Calculated properties

| compound | space group | case | method | remark | result | observed |
|---|---|---|---|---|---|---|
| CTe2 | Pbcn | - | HSE06+D3 | - | calculated lowest direct band-gap energy E_dir 1.596 eV; harmonic mean of the directional hole effective masses 0.490 m_e | - |
| hexagonal LiO | P63/mmc | +1.5% uniaxial strain along [1-100] | DD-r2SCANH | - | calculated lowest direct band-gap energy E_dir 6.625 eV; median of the optical transition energies 15.12 eV | unstrained LiO (P63/mmc): optical gap 3.0 eV (powder, 295 K, UV/Vis diffuse reflectance) |
| In2Te3 | Cmc21 | - | HSE12 | - | calculated lowest direct band-gap energy E_dir 1.212 eV | In2Te3 (F-43m): smallest direct gap 1.14 eV (298 K) |
| PF3 | Ama2 | -0.75% biaxial strain in the (100) plane | PBEsol+D3 | - | calculated lowest direct band-gap energy E_dir 5.886 eV | - |
| Si3CS8 | C2 | - | DD-PBE0 | - | calculated lowest direct band-gap energy E_dir 3.874 eV | - |
| zinc blende AlN | - | at 6 GPa | DD-PBE0 | - | calculated lowest direct band-gap energy E_dir 6.308 eV | AlN (F-43m): smallest direct gap 5.93 eV (film, spectroscopic ellipsometry) |
| BaZrN2 | P4/nmm | +1.5% uniaxial strain along [001] | r2SCAN+rVV10 | - | calculated lowest direct band-gap energy E_dir 1.461 eV | unstrained BaZrN2 (P4/nmm): smallest direct gap 1.99 eV (298 K, diffuse reflectance) |
| YBiO2Se | Cmcm | +2.4% biaxial strain in the (100) plane, other dimensions held | DFT (PBEsol) | - | calculated lowest direct band-gap energy E_dir 1.752 eV | - |
| C2N4O4S3 | C2/c | at 3 GPa | HSE06+D3 | - | calculated lowest direct band-gap energy E_dir 2.521 eV; harmonic mean of the directional hole effective masses 2.075 m_e | - |
| Cs2PbBr4 | C2/m | on the lattice of Rb2PbBr4 | r2SCAN+rVV10 | - | calculated lowest direct band-gap energy E_dir 3.486 eV | - |
| KSbI4 | C2/m | - | DD-r2SCANH | - | calculated lowest direct band-gap energy E_dir 2.675 eV | - |
| C7H8Se | P21 | - | DD-PBE0 | - | calculated lowest direct band-gap energy E_dir 5.623 eV | - |
| Ba3SrGe2O6 | P-3m1 | - | DD-RSH-CAM+SOC | - | calculated lowest direct band-gap energy E_dir 4.010 eV | - |
| ScGe3O6H3 | R3m | at 6 GPa | GLLB-SC | - | calculated lowest direct band-gap energy E_dir 3.513 eV | - |
| alpha-quartz SiO2 | - | - | hybrid DFT (HSE06) | - | calculated lowest direct band-gap energy E_dir 8.081 eV | SiO2 (P42/mnm): optical gap 8.75 eV (single crystal, 290 K, optical absorption threshold) |
| C10H10F6IN2P | C2/m | -0.5% biaxial strain in the (100) plane | HSE06+D3(BJ) | - | calculated lowest direct band-gap energy E_dir 4.697 eV | - |
| Ag2Bi2ZrO4Se2 | I4/mmm | - | BLYP | - | calculated lowest direct band-gap energy E_dir 1.073 eV | - |
| Sn3Ge2SiN8 | R3m | +0.5% uniaxial strain along [1-100] | DFT (r2SCAN) | - | calculated lowest direct band-gap energy E_dir 1.072 eV | - |
| Au3BrI2 | Imm2 | - | hybrid DFT (HSE06) | - | calculated lowest direct band-gap energy E_dir 1.235 eV; harmonic mean of the directional hole effective masses 0.543 m_e | - |
| LiTaS3 | Pnma | +3% biaxial strain in the (010) plane, other dimensions held | evGW0@r2SCAN | - | calculated lowest direct band-gap energy E_dir 2.159 eV | - |
| CO2 | Pnma | at 4 GPa | rev-vdW-DF2 | doubtful: the pseudopotential, basis or grid may have caused an error | calculated lowest direct band-gap energy E_dir 6.877 eV | - |
| Mg3Zn3Se4Te2 | P3m1 | - | hybrid DFT (HSE06) | - | calculated lowest direct band-gap energy E_dir 1.682 eV; harmonic mean of the directional hole effective masses 0.453 m_e | - |
| Cu6PbWSe8 | F-43m | - | hybrid DFT (HSE06) | - | calculated lowest direct band-gap energy E_dir 0.154 eV | - |
| C4H20B4Cl2N2O6 | P-1 | at 3 GPa | revM06 | - | calculated lowest direct band-gap energy E_dir 7.307 eV | - |
| Mg2Hg2SeTe3 | P3m1 | - | hybrid DFT (HSE06) | - | calculated lowest direct band-gap energy E_dir 0.576 eV | - |
| B8N2AsP3Sb2 | C2 | - | DFT (r2SCAN) | - | calculated lowest direct band-gap energy E_dir 1.575 eV | - |
| ilmenite CdSnO3 | - | -2.4% uniaxial strain along [1-100] | GW (G0W0@HSE06) | - | calculated lowest direct band-gap energy E_dir 3.194 eV | unstrained CdSnO3 (ilmenite, R-3): band gap 3.07 eV |
| MgZnO2 | I-42d | +1.5% biaxial strain in the (001) plane, other dimensions held | GW (G0W0@PBE) | - | calculated lowest direct band-gap energy E_dir 3.636 eV | MgZnO2 (alloy, P63mc): band gap 4.5 eV (film) |
| CsSbTe2 | R3m | +1.2% shear strain between [0001] and [11-20] | hybrid DFT (HSE06) | - | calculated lowest direct band-gap energy E_dir 1.661 eV; strain energy 0.279 meV atom⁻¹; τ 0.187 GPa | - |
| Cu2GaAlS4 | I-4 | +3% uniaxial strain along [110], other dimensions held | hybrid DFT (HSE06) | - | calculated lowest direct band-gap energy E_dir 2.503 eV; harmonic mean of the directional hole effective masses 0.678 m_e; strain energy 6.597 meV atom⁻¹; longitudinal stress in uniaxial tension (+) or compression (−) 3.960 GPa | - |
| C6H5I2N | P212121 | +2% biaxial strain in the (010) plane | HSE06+D3(BJ) | - | calculated lowest direct band-gap energy E_dir 3.818 eV; harmonic mean of the directional hole effective masses 3.461 m_e | - |
| PbZrO3 | R-3c | - | revTPSS | - | calculated lowest direct band-gap energy E_dir 2.717 eV | - |